Calculated properties

Ba2BiTaO6 (space group P21/c) | MACE-MPA-0 (machine-learned potential) | energy of formation: -2.6 eV/atom
low quartz (silicon(IV) oxide) | PBEsol | bulk modulus: 32 GPa; vs experiment: bulk modulus = 36.5 GPa (quartz)
NbWMo2S8 (space group Pmm2), -2% biaxial strain in the (010) plane | r2SCAN+D3(BJ) | volume: 18 Å³/atom
ordered TiSi₀.₅Ge₀.₅ (space group Pmmm, orthorhombic), 20 GPa | PET-MAD-S 1.6 (machine-learned potential) | volume: 13 Å³/atom
B₅P₃As₂ (space group R3m, rhombohedral), (0001) plane strained biaxially by +1% | SCAN | mean electron mass: 0.32 m_e
ordered GaP₀.₅As₀.₅ (space group Pmn2₁, orthorhombic) | PBEsol (remark: doubtful) | mean electronic relative permittivity: 11.73 | long-wavelength refractive index (mean over directions): 3.424
InAl4BN6 (space group Cm), at 3 GPa | PBE | lattice constant a: 11.40 Å | lattice constant b: 3.111 Å | lattice constant c: 7.363 Å | density: 4.181 g/cm³ | mean distance to the nearest neighbour: 1.806 Å | mean distance from the In site to its 4 nearest neighbours: 2.096 Å
Ti2S3Se, sheet | PBEsol | computed band gap: 0.3 eV
PbHfS₃ (space group Pnma, orthorhombic), [010] axis strained uniaxially by -1% | PBE | computed smallest direct gap: 1.530 eV
bismuth tellurium chloride (BiTeCl) (space group P6₃mc, hexagonal), (0001) plane strained biaxially by -1% | PBE+D3(BJ) (remark: without LO-TO splitting) | top optical phonon: 197 cm-1
Pt (space group Fm-3m) | GFN1-xTB (tight binding) | volume: 17 Å³/atom; vs experiment: volume = 15.08 Å³/atom (diffraction)
Al3P2As (space group Imm2) | PET-OMAD-S (machine-learned potential) | volume: 21 Å³/atom
ordered Ge₀.₁₂₅Si₀.₈₇₅C (space group Pm, monoclinic) | HSE06@PBE | computed smallest direct gap: 3.096 eV
CuGa₅Se₈ (space group P-42m, tetragonal) | PBEsol | volume: 23 Å³/atom
Hf2PtS4Se2 (space group P-3m1) | r2SCAN+rVV10 | computed smallest direct gap: 1.577 eV
InAl4P3As2 (space group R3m), +2.4% biaxial strain in the (0001) plane, other dimensions held | PBE | mean distance to the nearest neighbour: 2.444 Å | shortest distance from As to its first shell of neighbours: 2.499 Å | longest distance from As to its first shell of neighbours: 2.688 Å
KYCuO₃ (space group Imm2, orthorhombic) | r2SCAN | density of states within about 0.2 eV of the Fermi level: 0.151 states/eV per atom
Ta2NbVO10 (space group Pm), +1% uniaxial strain along [100] | r2SCAN | volume: 14 Å³/atom
ordered CuS₀.₅Se₀.₅ (space group P4mm, tetragonal), at the lattice parameters of Fe₂SSe | rev-vdW-DF2 | computed band gap: 0.0 eV
HfZr3O8 (space group P4/mmm) | PBEsol | energy of formation: -3.5 eV/atom
TiMoRe₂ (space group Fm-3m, cubic), (110) plane strained biaxially by -2% | PBE | volume: 15 Å³/atom
ScZr₃Si₄ (space group Imm2, orthorhombic), (001) plane strained biaxially by +1% | PBE | density of states within about 0.2 eV of the Fermi level: 0.474 states/eV per atom | energy relative to the unstrained cell: 3.010 meV/atom | mean in-plane stress, positive in tension: 2.801 GPa
NiSnC (space group F-43m, cubic) | r2SCAN (remark: without LO-TO splitting) | top optical phonon: 249 cm-1
MgSiO3 (space group Cm) | PBEsol (remark: without LO-TO splitting) | top optical phonon: 950 cm-1; vs experiment: MgSiO3 (R-3): highest zone-centre phonon = 802 cm⁻¹ (powder, 293 K, Raman spectroscopy)